1. wurtzite GaN in P63mc, +1% biaxial strain in the (10-10) plane: GGA-PBEsol (remark: without LO-TO splitting) top zone-centre optical mode 665 cm⁻¹; vs lab value: unstrained GaN (P63mc): highest zone-centre phonon = 692 cm⁻¹ (300 K, inelastic x-ray scattering)
2. Al3 Ga1 N3 P1 in Cm, +3% biaxial strain in the (010) plane, other dimensions held: GGA-PBEsol (remark: without LO-TO splitting) top zone-centre optical mode 607 cm⁻¹
3. K2CaIBr3 in Cm, +2% uniaxial strain along [010]: GGA-PBEsol (remark: without LO-TO splitting) top zone-centre optical mode 200 cm⁻¹
4. Ni1 Pt1 in R-3m: MEAM (force field) (remark: without LO-TO splitting) top zone-centre optical mode 231 cm⁻¹
5. CsErS2 in R-3m: GGA-PBEsol (remark: without LO-TO splitting) top zone-centre optical mode 258 cm⁻¹
6. As1 Mg1 Zr3 in Pm-3m: MACE-MPA-0 (machine-learned potential) (remark: without LO-TO splitting) top zone-centre optical mode 360 cm⁻¹
7. Hf3 Mn1 P4 in P3m1: SevenNet-l3i5 (machine-learned potential) (remark: without LO-TO splitting) top zone-centre optical mode 357 cm⁻¹
8. Cd1 Se2 Te1 Zn2 in Cmc21: r²SCAN (remark: without LO-TO splitting) top zone-centre optical mode 211 cm⁻¹
9. hexagonal tungsten silicide in P6222, -1% biaxial strain in the (10-10) plane: GGA-PBEsol (remark: without LO-TO splitting) top zone-centre optical mode 435 cm⁻¹; vs lab value: WSi2 (I4/mmm): highest zone-centre phonon = 450 cm⁻¹ (film, Raman scattering)
10. ordered GeS0.5Se1.5 in P-1, on the lattice of Hf2SSe3: rVV10 (remark: without LO-TO splitting) top zone-centre optical mode 277 cm⁻¹
11. HfZrMoRh in F-43m: PET-OMat-S (machine-learned potential) (remark: without LO-TO splitting) top zone-centre optical mode 186 cm⁻¹
12. Al1 Fe1 Ni1 Ti1 in F-43m: GGA-PBEsol (remark: without LO-TO splitting) top zone-centre optical mode 345 cm⁻¹
13. SnSb2S2Te2 in R3m, +1.6% uniaxial strain along [1-100]: r²SCAN+rVV10 (remark: without LO-TO splitting) top zone-centre optical mode 235 cm⁻¹
14. Ga2 In1 La1 Pd1 in I-4m2, on the lattice of LaPdHgGa2: r²SCAN (remark: without LO-TO splitting) top zone-centre optical mode 246 cm⁻¹
15. baddeleyite-type TaNO, +2% biaxial strain in the (001) plane, other dimensions held: r²SCAN (remark: without LO-TO splitting) top zone-centre optical mode 798 cm⁻¹; vs lab value: unstrained TaNO (P21/c): highest zone-centre phonon = 835 cm⁻¹ (powder, Raman at ambient conditions)
16. In2SiS in R-3m: r²SCAN (remark: without LO-TO splitting) top zone-centre optical mode 252 cm⁻¹
17. Ba2 Bi1 F2 Sb1 Zn2 in P4mm: GGA-PBEsol (remark: without LO-TO splitting) top zone-centre optical mode 230 cm⁻¹
18. Cu1 Mo1 in Pmma: HSE (remark: without LO-TO splitting) top zone-centre optical mode 253 cm⁻¹
19. antiperovskite Sr3PbO in Pm-3m: PBEsol+D3(BJ) (remark: without LO-TO splitting) top zone-centre optical mode 267 cm⁻¹
20. antiperovskite Mg3NSb: GGA-PBEsol (remark: without LO-TO splitting) top zone-centre optical mode 452 cm⁻¹
21. Ag2Sn3 in P-3m1, on the lattice of Ag2In3: MACE-MPA-0 (machine-learned potential) (remark: without LO-TO splitting) top zone-centre optical mode 138 cm⁻¹
22. Cd1 F2 I2 Rb2 in I4/mmm: r²SCAN+D3(BJ) (remark: without LO-TO splitting) top zone-centre optical mode 212 cm⁻¹
23. Cs2 H6 Sn1 in Fm-3m: PET-OMat-S (machine-learned potential) (remark: without LO-TO splitting) top zone-centre optical mode 1504 cm⁻¹
24. O8 Si1 Sn6 in F-43m: MACE-MPA-0 (machine-learned potential) (remark: without LO-TO splitting) top zone-centre optical mode 763 cm⁻¹